With PBE0@PBE, we obtain for Pb6S3SeTe2 in P2/m a theoretical band gap of 1.13 eV.
With MS2, we obtain for the (010) surface of Ga4PAs3 in Cm (4.0 Å film) a theoretical band gap of 1.86 eV. Experiment gives Ga4PAs3 (alloy, F-43m) a band gap of 1.72 eV (film, photoluminescence).
With vdW-DF-cx, we obtain for Mg2Cd2HgTe3Se2 in #5 a theoretical band gap of 1.03 eV.
Calculations on hexagonal La2O3(001) surface in #164 (slab thickness = 12.1 Å) with vdW-DF-cx yield a theoretical band gap of 4.02 eV. In the lab, bulk La2O3 (P-3m1) shows a band gap of 5.4 eV (single crystal, optical absorption edge).
Calculations on the indium gallium aluminum phosphide InGaAl8P10 in #6 with DFT-LDA yield a theoretical band gap of 1.30 eV.
Calculations on Sc3InN4 in P2/c with DFT (r2SCAN) yield a theoretical band gap of 1.49 eV.
Calculations on Si2CGe(11-20) surface in #160 (slab thickness = 5.2 Å) with DFT-LDA yield a theoretical band gap of 0.00 eV.
Calculations on the (11-20) surface of InGaNSb in R3m (5.8 Å film) with DFT (r2SCAN) (remark: doubtful: so small a gap may close between the k-points) yield a theoretical band gap of 0.02 eV.
With DFT (r2SCAN), we obtain for a two-dimensional crystal of BiSbSeTe2 in #160 (N = 2 layers) a theoretical band gap of 0.60 eV.
With DFT (PBEsol), we obtain for a thin film exposing the (11-20) face of BeSiP2 (~11 Å thick, indexed on the ordered crystal's axes) (remark: doubtful: the gap is so narrow that the bands may be crossed or inverted) a theoretical band gap of 0.11 eV.
Calculations on trigonal Ti2C(11-20) surface in #166 (slab thickness = 4.6 Å) with DFT-LDA yield a theoretical band gap of 0.00 eV.
Calculations on BiSbSTe2 in #160 with HSE03 yield a theoretical band gap of 0.74 eV.
Calculations on cubic Na2S(111) surface (slab thickness = 7.5 Å) with HSE03 yield a theoretical band gap of 3.07 eV.
With HSE06@PBE, we obtain for a thin film exposing the (001) face of MgSiO3 (ca. 7 Å thick) a theoretical band gap of 5.04 eV.
With hybrid DFT (HSE06), we obtain for the (100) facet of scrutinyite (PbO2) (slab thickness = 10.1 Å) a theoretical band gap of 0.97 eV. In the lab, bulk PbO2 (β, P42/mnm) shows an optical gap of 1.7 eV.
With DFT (r2SCAN), we obtain for rock-salt ZnO(001) surface in #225 (slab thickness = 12.8 Å) a theoretical band gap of 1.39 eV. In experiments on bulk ZnO (P63mc), the band gap is 3.3 eV (298 K).
Calculations on CuAu-ordered InGaP2 with SCAN yield a theoretical band gap of 1.31 eV. As measured, InGaP2 (alloy, F-43m) has a band gap of 1.9 eV (295 K).
Calculations on Zn4SnGeSi2N8 in P1 with DFT (r2SCAN) yield a theoretical band gap of 2.31 eV.
Calculations on GeSi2C2Sn(010) surface in #8 (slab thickness = 3.4 Å) with DFT (r2SCAN) yield a theoretical band gap of 1.58 eV.
Calculations on a two-dimensional crystal of Ge2Sc2Se5 in #164 (N = 2 layers) with DFT-LDA yield a theoretical band gap of 0.79 eV.
Calculations on the hafnium zirconium carbide HfZrC2 in #123 with LDA (VWN) yield a theoretical band gap of 0.00 eV.
With DFT-LDA, we obtain for a two-dimensional crystal of CrMnP2S6 in #5 (N = 2 layers) a theoretical band gap of 0.00 eV.
Calculations on Ru2GeSi in #4 with HSEsol (remark: doubtful: the step to a band edge, which was taken from another method's bands, may not hold here) yield a theoretical band gap of 0.64 eV. Experiment gives RuSi0.5Ge0.5 (alloy, P213) a band gap of 0.2 eV (electrical transport).
With WC, we obtain for the (100) surface of BaCa2As2 in Cmc21 (4.6 Å film) a theoretical band gap of 1.18 eV.